Simulation summary

Ge substituting for P (site 1 of 3) in In6P5As (space group C222) (10% Ge) was studied in DFT-PBEsol, where its lattice constant a equals 5.890 Å, its lattice constant b equals 17.91 Å, its lattice constant c equals 5.902 Å, its mean distance from the doped site to its 4 nearest neighbours equals 2.588 Å and its change in volume per atom equals 0.900 %.

Experiment gives Cs2PtI6 (Fm-3m) a = 11.361 Å (diffraction). Within DFT-r2SCAN, vacancy-ordered double perovskite cesium platinum iodide is found to have a lattice constant a of 11.57 Å, a density of 5.244 g/cm³, a mean distance to the nearest neighbour of 3.010 Å and a shortest distance between two atoms of 2.701 Å.

Within DFT-PBEsol, Al2GaBNP3 (space group Amm2, #38) is found to have a lattice constant a of 3.476 Å, a lattice constant b of 7.090 Å and a lattice constant c of 10.08 Å.

Zn at the Ga position (6-fold site) in inverse spinel magnesium gallate (space group Imma, #74) (1 in 8) was studied in DFT-PBEsol, where its lattice constant a equals 5.856 Å, its lattice constant b equals 5.923 Å, its lattice constant c equals 8.252 Å, its mean distance from the doped site to its 6 nearest neighbours equals 2.056 Å and its change in volume per atom equals 0.551 %.

Within DFT-r2SCAN, Te at the Cl position in indium(I) chloride (space group Cmcm, #63) (1 in 12) is found to have a lattice constant a of 4.435 Å, a lattice constant b of 12.13 Å, a lattice constant c of 4.283 Å, a mean distance from the doped site to its 5 nearest neighbours of 3.067 Å and a change in volume per atom of -2.012 %.

As measured, LaNiSi (I41md) has a = 4.18, c = 14.078 Å (powder XRD). LaNiSi (space group I4_1md, #109) was studied in DFT-PBE, where its lattice constant a equals 4.192 Å and its lattice constant c equals 14.01 Å.

In the lab, TaC (Fm-3m) shows a = 4.445 Å (X-ray diffraction) and a density of 14.5 g/cm³ (NaCl type, X-ray density). Within DFT-PBEsol, cubic tantalum carbide is found to have a lattice constant a of 4.440 Å, a density of 14.65 g/cm³, a mean distance to the nearest neighbour of 2.220 Å and a mean distance from Ta to its 6 nearest neighbours of 2.220 Å.

ordered SnS1.25Se0.5Te0.25 (space group Cm, #8) was studied in DFT-PBE, where its lattice constant a equals 13.10 Å, its lattice constant b equals 7.677 Å and its lattice constant c equals 7.645 Å.